DFT results

When SrGd₂Sc₂O₇ (space group I4/mmm) is calculated with PBE+U, the cell volume per atom is 13.9 Å3/atom.
When Ir₂CuAl₄ (space group R3̄m) ((0001) in-plane biaxial strain of +1%) is calculated with PET-OMAD-S (machine-learned potential), the cell volume per atom is 14.7 Å3/atom.
When Ru₄Fe₂NiAl₇ (space group C2/m) is calculated with PET-OMat-S (machine-learned potential), the cell volume per atom is 13.0 Å3/atom.
We ran DFT-PBEsol on Cu2HgSnTe4 (space group Aem2) and found that its cell volume per atom is 29.5 Å3/atom.
When Ba₂Al₂O₅ (space group P4/mmm) is calculated with DFT (r2SCAN), the cell volume per atom is 13.3 Å3/atom.
When SnH₃BCl₅NSi (space group P2₁/m) is calculated with r²SCAN+rVV10, the cell volume per atom is 20.8 Å3/atom.
We ran DFT (r2SCAN) on GaAl₂BN₄ (space group Imm2) and found that its cell volume per atom is 10.0 Å3/atom.
When Mn₂Pd₃Ni (space group C2/m) (under uniaxial strain of -0.8% in the [010] direction) is calculated with PET-OMat-S (machine-learned potential), the cell volume per atom is 14.3 Å3/atom.
When ordered Mg₀.₅Hg₀.₂₅Zn₀.₂₅S (space group R3m) (30% unlike-species pairs, R3m ordering) is calculated with DFT-PBEsol, the cell volume per atom is 22.4 Å3/atom.
When CsGdO₂ (space group P6₃/mmc) is calculated with MACE-MPA-0+D3(BJ) (machine-learned potential), the cell volume per atom is 18.9 Å3/atom.
When chalcopyrite silver gallium sulfide (space group I4̄2d) is calculated with hybrid DFT (HSE06), the cell volume per atom is 21.7 Å3/atom. When it is measured, the volume is 21.30 Å³/atom (diffraction).
We ran MACE-MPA-0 (machine-learned potential) on MgSr (space group Pm3̄m) and found that its cell volume per atom is 36.7 Å3/atom.
When C₂₁H₁₂OS₂ (space group P2/c) is calculated with r²SCAN+D3(BJ), the cell volume per atom is 10.2 Å3/atom. In the lab, C21H12OS2 (P2/c) shows a volume of 10.89 Å³/atom (293 K, diffraction).
We ran DFT-PBEsol on MnP-type vanadium monosulfide (under uniaxial strain of +0.8% in the [100] direction) and found that its cell volume per atom is 13.0 Å3/atom. In the lab, unstrained VS (Pnma) shows a volume of 14.11 Å³/atom (diffraction).
When Ti₅Pd₂NiSi₈ (space group Pm) ((001) in-plane biaxial strain of +1%) is calculated with DFT-PBEsol, the cell volume per atom is 14.3 Å3/atom.
We ran PET-OMAD-S (machine-learned potential) on In₂Ga₅P₇ (space group R3m) and found that its cell volume per atom is 21.6 Å3/atom.